{"compound": "tetragonal Ta2Co", "space_group": "I4/mcm, No. 140", "system": "(101)-oriented surface, film 9.7 angstroms in thickness", "method": "PBE", "density of states within about 0.2 eV of the Fermi energy [states/eV per atom]": 1.093}
{"compound": "zinc-blende GaP", "space_group": "F-43m", "system": "(110) surface, 9.6 Å film", "measured": "electron affinity = 3.45 eV (single crystal, (110) face, cleaved surface, approximate preliminary value, photoemission)", "method": "r2SCAN", "electron affinity [eV]": 4.4}
{"compound": "orthorhombic FeNiB2", "space_group": "Pmn2_1, No. 31", "method": "revPBE", "density of states within about 0.4 eV of the Fermi energy [states/eV per atom]": 0.495}
{"compound": "CeHfN2", "space_group": "P4/mmm", "system": "(110) surface, 9.5 Å film", "method": "PBE", "workfunction [eV]": 2.0}
{"compound": "cubic perovskite potassium bismuthate", "space_group": "Pm-3m, No. 221", "method": "MACE-MPA-0 (machine-learned potential)", "volume per atom [Å³/atom]": 16}
{"compound": "cubic Ba2ZrSnO6", "space_group": "Fm-3m, No. 225", "method": "PBE", "cell length a [Å]": 8.396}
{"compound": "rhombohedral Si3C", "space_group": "R3m, No. 160", "system": "As dopant on a Si site (next to 3 C), 1 out of 21", "method": "rev-vdW-DF2", "density of states within about 0.4 eV of the Fermi energy [states/eV per atom]": 0.149}
{"compound": "tetragonal LiCu3", "space_group": "I4/mmm, No. 139", "system": "neutral Li vacancy, simulation box of 32 atoms", "method": "r2SCAN", "remark": "doubtful", "density of states within about 0.4 eV of the Fermi energy [states/eV per atom]": 0.307}
{"compound": "rhombohedral germanium selenide", "system": "2D form, 3 monolayers", "measured": "GeSe (Pnma): electron affinity = 4.27 eV (ionisation energy less the band gap)", "method": "vdW-DF-C09", "remark": "doubtful", "electron affinity [eV]": 5.1}
{"compound": "monoclinic ordered In0.6Al0.4As", "space_group": "Cm, No. 8", "system": "P dopant on an As site (site 2 of 5), 1 out of 15", "method": "PBE0@PBE", "theoretical largest energy gap near the Fermi level [eV]": 1.780, "theoretical E_gap (HOMO-LUMO) [eV]": 1.780}
{"compound": "cubic PdAl2", "space_group": "Fm-3m, No. 225", "system": "(111)-oriented surface, film 17.2 angstroms in thickness", "method": "PBE", "avg. NN distance rNN [Å]": 2.542, "slab thickness d between the centres of the outermost atoms [Å]": 14.77, "closest atom–atom distance [Å]": 2.492}
{"compound": "rock-salt yttrium monosulfide", "system": "(001)-oriented surface, film 13.8 angstroms in thickness", "method": "LDA (VWN)", "remark": "doubtful: it includes the strain energy of another functional's geometry", "surface formation energy [J/m^2]": 0.8}
{"compound": "orthorhombic SrZn2Si2", "space_group": "Imm2, No. 44", "system": "(010)-oriented surface, film 6.6 angstroms in thickness", "method": "PBE", "avg. NN distance rNN [Å]": 2.653, "slab thickness d between the centres of the outermost atoms [Å]": 4.627, "closest atom–atom distance [Å]": 2.450}
{"compound": "rutile titanium dioxide", "space_group": "P4_2/mnm, No. 136", "system": "neutral N interstitial defect, 24-site supercell, μ_O at the O-rich limit", "method": "MACE-MPA-0+D3(BJ) (machine-learned potential)", "E_form [eV]": 4.2}
{"compound": "rhombohedral MgCu2", "space_group": "R-3m, No. 166", "system": "Fe dopant on a Cu site (site 2 of 2), 25% Fe-doped, under -1.5% (111) epitaxial strain", "method": "PBEsol", "cell length a [Å]": 4.835, "lattice parameter c [Å]": 12.16, "average of the 6 shortest interatomic distances from the doping site [Å]": 2.461, "relative change in volume per atom [%]": 0.025}
{"compound": "K3TaNb2O9", "space_group": "Amm2", "system": "neutral Nb vacancy, 30-atom cell", "method": "r2SCAN", "theoretical largest energy gap near the Fermi level [eV]": 2.086, "theoretical E_gap (HOMO-LUMO) [eV]": 0.000}
{"compound": "AsP", "space_group": "R3m", "system": "(11-20) surface, 9.1 Å film", "method": "PBEsol", "electron affinity [eV]": 4.8}
{"compound": "orthorhombic SiO2 (silica)", "space_group": "Pna2_1, No. 33", "measured": "SiO2 (P3121): volume = 12.58 Å³/atom (diffraction)", "method": "MACE-MPA-0 (machine-learned potential)", "volume per atom [Å³/atom]": 16}
{"compound": "monoclinic ordered In0.75Al0.25As", "space_group": "Cm, No. 8", "system": "(010)-oriented surface, film 4.2 angstroms in thickness", "method": "LDA", "surface formation energy [J/m^2]": 0.6}
{"compound": "SrPd2Ge2", "space_group": "I4/mmm", "system": "(100) surface, 6.5 Å film", "method": "PBEsol", "workfunction [eV]": 3.7}
{"compound": "orthorhombic CoNiGeSi", "space_group": "Pmc2_1, No. 26", "system": "(010)-oriented surface, film 11.8 angstroms in thickness", "method": "PBE", "density of states within about 0.2 eV of the Fermi energy [states/eV per atom]": 0.382}
{"compound": "tetragonal La2Sb", "space_group": "I4/mmm, No. 139", "measured": "volume = 32.32 Å³/atom (diffraction)", "method": "PET-OMat-S (machine-learned potential)", "volume per atom [Å³/atom]": 33}
{"compound": "γ-magnesium orthosilicate", "measured": "Mg2SiO4 (forsterite, Pnma): band gap = 8.7 eV (300 K, normal-incidence specular reflectance)", "method": "HSE06@PBE", "theoretical largest energy gap near the Fermi level [eV]": 6.957, "theoretical E_gap (HOMO-LUMO) [eV]": 6.957}
{"compound": "tetragonal Ge2Si5C", "space_group": "I-4, No. 82", "system": "neutral Ge-on-Si antisite (next to 1 C), 32-atom supercell, referenced to the pure elements", "method": "PET-OMAD-S (machine-learned potential)", "E_form [eV]": 0.3}
{"compound": "tetragonal ordered Rb2Se0.5S0.5", "space_group": "P4/mmm, No. 123", "method": "HSE06@PBE", "theoretical band-gap energy [eV]": 2.7}
{"compound": "D019 trititanium aluminide", "system": "(0001)-oriented surface, film 9.2 angstroms in thickness", "method": "PBE", "remark": "doubtful: it includes the strain energy of another functional's geometry", "surface formation energy [J/m^2]": 2.0}
{"compound": "Si4C3Ge", "space_group": "Cm", "system": "(010) surface, 4.8 Å film", "method": "PBEsol", "remark": "doubtful", "workfunction [eV]": 5.1}
{"compound": "trigonal W3S4Se2", "space_group": "P3m1, No. 156", "system": "Br dopant on a S site (site 2 of 4), 1 out of 16", "method": "PBE+D3(BJ)", "cell length a [Å]": 3.199, "lattice parameter c [Å]": 18.56, "average of the 3 shortest interatomic distances from the doping site [Å]": 2.641, "relative change in volume per atom [%]": 0.681}
{"compound": "B1 indium nitride", "system": "(001)-oriented surface, film 9.3 angstroms in thickness", "method": "revPBE+D3(BJ)", "workfunction [eV]": 4.1}
{"compound": "cubic MnSe (manganese selenide)", "space_group": "Fm-3m, No. 225", "system": "(001)-oriented surface, film 7.9 angstroms in thickness", "method": "PBEsol", "remark": "not the ground state", "density of states within about 0.2 eV of the Fermi energy [states/eV per atom]": 0.406, "spin polarization ratio near the Fermi energy [%]": -12.93, "max. atomic spin moment ms [Bohr magnetons]": 4.071}
{"compound": "InGaAlSb3", "space_group": "Imm2", "system": "(100) surface, 8.9 Å film", "method": "PBEsol", "theoretical minimum direct band gap [eV]": 0.609}
{"compound": "trigonal ordered MoS0.5Te1.5", "space_group": "P3m1, No. 156", "system": "Fe dopant on a Mo site (next to 3 S and 3 Te), 12.5% Fe doping", "method": "PBEsol", "remark": "doubtful: the moment doesn't fit the electron count, so bands are partly filled on this k-mesh", "theoretical E_gap (HOMO-LUMO) [eV]": 0.000}